Computed values

SevenNet-l3i5 (machine-learned potential) predicts that TaNb2Mo3 intermetallic (space group Cmm2, orthorhombic) (remark: without LO-TO splitting) has a highest phonon wavenumber at q = 0 (without LO–TO splitting) of 228 1/cm.

AM05 gives sulvanite Cu3VS4 (space group P-43m, cubic) a calculated bandgap energy of 1.0 eV. As measured, Cu3VS4 (P-43m) has an optical gap of 1.3 eV (at an unstated temperature, by infrared absorption).

HISS predicts that a (10-11)-oriented surface of CuAl4 intermetallic (space group R-3m, rhombohedral) (4.9 Å thick film) (remark: doubtful: it includes the strain energy of another functional's geometry) has a γ_surf of 1.0 J/m2.

r2SCAN+D3(BJ)-ATM predicts that the (100) surface of Ca3PdZn8 (space group C2/m) (4.4 Å film) has a density of states N(E) averaged over approximately EF ± 0.2 eV of 0.551 states/eV per atom.

AM05 predicts that Ga-site In (InGa) in Ir3Ga2Al intermetallic (space group P4/mmm, tetragonal) (1 in every 8 substituted) (remark: doubtful: the average over energy may be far from the value at the Fermi level itself, and can even change the other way) has a density of states N(E) averaged over approximately EF ± 0.4 eV of 0.275 states/eV per atom.

DFT-r2SCAN gives Cu-site Pt (PtCu) in B2 PdCu (12.5% Pt doping) a density of states N(E) averaged over approximately EF ± 0.4 eV of 0.751 states/eV per atom.

DFT-r2SCAN gives a (10-10)-oriented surface of titanium ruthenium phosphide (TiRuP) (space group P-62m, hexagonal) (16.1 Å thick film) an avg. NN distance rNN of 2.429 Å, a film thickness (nucleus to nucleus) of 14.71 Å and a minimum nearest-neighbour distance of 2.344 Å.

SCAN gives Na-site Ca (CaNa) (12-fold site) in Na2Ge3P3 (space group P-1, triclinic) (1 in every 8 substituted) (remark: doubtful: it includes the strain energy of another functional's geometry) an energy of substitution of -0.2 eV.